At the HSE06 level, RbSc₅Te₈ (No. 12) (uniaxial ε_[100] = +2%, ε⊥ = 0) shows a computed band gap of 1.14 eV. According to vdW-DF2, ZrNb₂Mn (No. 123) has a computed band gap of 0.00 eV. According to HSE06, Hf₂OsAl₃ (No. 194) has a computed band gap of 0.00 eV. At the mTASK level, W2Pt2S6TeSe (Cm) shows a computed band gap of 0.00 eV. According to HSE06, CuAl5Se8 (F-43m) (on the lattice of CuCr5Se8) has a computed band gap of 1.86 eV. According to HSE06, WSi2 (Pnma) (+0.8% biaxial strain in the (001) plane) has a computed band gap of 0.00 eV. When WSi2 (hexagonal, P6222) is measured, the band gap is 0.4 eV (film, thermal gap from intrinsic region above 800 K, metastable phase, sheet resistivity vs temperature). At the r2SCAN level, Co₃CuNi₄ (No. 123) shows a computed band gap of 0.00 eV. At the HSE06 level, Pt₅CuP (No. 123) (+1.5% biaxial strain in (001), no Poisson relaxation) shows a computed band gap of 0.00 eV. According to GW (G0W0@r2SCAN), monoclinic ZrO2 (P21/c) (+1.5% shear strain between [010] and [100]) has a computed band gap of 5.31 eV. In the lab, unstrained ZrO2 (P21/c) shows a band gap of 5.3 eV. At the PBEsol level, D019 WIr₃ shows a computed band gap of 0.00 eV. According to r2SCAN, Cd₄SnS₅ (No. 166) (remark: doubtful: the gap is so narrow that the bands may be crossed or inverted) has a computed band gap of 0.02 eV. According to HSE06, Rb₃SeO₄F (No. 140) has a computed band gap of 6.09 eV. At the r2SCAN level, NbMn4Co (F-43m) shows a computed band gap of 0.00 eV. According to HSE06, Cd₃Al₂S₅Se (No. 146) has a computed band gap of 2.99 eV. At the rMGGAC level, SrPbPI (Pmm2) shows a computed band gap of 0.51 eV. At the SCAN level, BaCaTi₂O₆ (No. 38) shows a computed band gap of 2.46 eV. At the DD-r2SCANH level, C₂H₆O₂S (No. 63) shows a computed band gap of 10.57 eV. At the HSE06 level, scheelite-type ScVO4 (I41/a) shows a computed band gap of 4.08 eV. Measurements on ScVO4 (I41/amd) find an optical gap of 3.49 eV (77 K, lowest band of the luminescence excitation spectrum). According to rMS-RPBEl, Hf4InC2As (P-6m2) has a computed band gap of 0.00 eV. At the r2SCAN+D3(BJ) level, TaSe₅ (No. 63) ((100) in-plane biaxial strain of -1%) shows a computed band gap of 0.00 eV. According to WC, Ti₃AlN (No. 221) ((111) in-plane biaxial strain of -1.5%) has a computed band gap of 0.00 eV. According to r2SCAN, Ca₂Al₂O₅ (dicalcium aluminate) (No. 46) (pressurized to 8 GPa) has a computed band gap of 4.48 eV. At the DD-RSH-CAM level, thortveitite-type zinc pyrovanadate shows a computed band gap of 5.35 eV. According to evGW0@PBEsol, CsGeSbI6 (P312) has a computed band gap of 3.70 eV.